Simulation summary

Calculations on BaSeO4 in F-43m (at 5 GPa) with PET-OMat-S (machine-learned potential) yield a volume of 17.4 Å³/atom. In experiments on BaSeO4 (Pnma) at ambient pressure, the volume is 15.63 Å³/atom (293 K, diffraction). With PET-OMat-S (machine-learned potential), we obtain for Fe2Pt3Ni3 in P4mm (+1% biaxial strain in the (001) plane) an energy relative to the unstrained cell of 1.909 meV/atom and a mean in-plane stress, positive in tension of 2.236 GPa. Calculations on delafossite CuInO2 (+1.5% (0001) biaxial strain) with PET-OMAD-S (machine-learned potential) yield a volume of 13.9 Å³/atom. Measurements on unstrained CuInO2 (R-3m) find a volume of 13.60 Å³/atom (diffraction). With CHGNet 0.3.0 (machine-learned potential), we obtain for CoNiSi4 in P4/mmm (at 3 GPa) a volume of 12.7 Å³/atom.